Simulation summary

According to MACE-MPA-0 (machine-learned potential), RbNaAuBr4 in Pmmm, orthorhombic has an average volume per atom of 36.0 Å³ per atom.
According to r2SCAN, Pt4NiAg in P4/mmm, tetragonal (spins ferromagnetic) has an average volume per atom of 14.9 Å³ per atom.
According to PBEsol, Hf3Ti3Ni4Zn2 in I4mm, tetragonal (I4mm order with 78% unlike pairs) has an average volume per atom of 14.9 Å³ per atom.
According to PBEsol, Zn2SnMg2Se5 in I4mm, tetragonal has an average volume per atom of 20.9 Å³ per atom.
According to PBEsol, Mg5PdIn2 in I4/mmm, tetragonal (-0.5% biaxial strain in the (001) plane) has an average volume per atom of 19.8 Å³ per atom.
Measurements on unstrained CoPt (P4/mmm) find a volume of 13.34 Å³/atom (diffraction). According to r2SCAN, L10 CoPt (-0.75% biaxial strain in the (001) plane) has an average volume per atom of 13.2 Å³ per atom.
According to HSE06, HfTi2Ga4 in Immm, orthorhombic (at 16 GPa) has an average volume per atom of 14.8 Å³ per atom.
According to PET-OMat-S (machine-learned potential), Ag2ZnSnS3Te in Cm (Cm order with 100% unlike pairs) has an average volume per atom of 25.5 Å³ per atom.
According to PBEsol, ZnO2 in Pa-3, cubic (+3% uniaxial strain along [110]) has an average volume per atom of 9.7 Å³ per atom.
At the PBEsol level, Hf2ZrTiN4 in C2/m, monoclinic (+1.5% biaxial strain in the (100) plane) shows an average volume per atom of 11.2 Å³ per atom.
At the HISS level, Au4Ga3Bi3 in P3m1, trigonal shows an average volume per atom of 23.3 Å³ per atom.
According to r²SCAN+rVV10, MnGeO2 in Cmc21 (+2% biaxial strain in the (010) plane) has an average volume per atom of 13.5 Å³ per atom.
At the PBEsol level, Cr3Hf2Ta3C8 in P2/m, monoclinic shows an average volume per atom of 10.3 Å³ per atom.
According to PBEsol, GaAl5P5N in P3m1 has an average volume per atom of 18.7 Å³ per atom.
At the mBEEF level, NiMo in Pm-3m, cubic shows an average volume per atom of 12.9 Å³ per atom.
In the lab, unstrained Cu2HgGeS4 (I-42m) shows a volume of 19.84 Å³/atom (diffraction). According to HSE06, stannite Cu2HgGeS4 in I-42m (+1% biaxial strain in the (100) plane) has an average volume per atom of 20.3 Å³ per atom.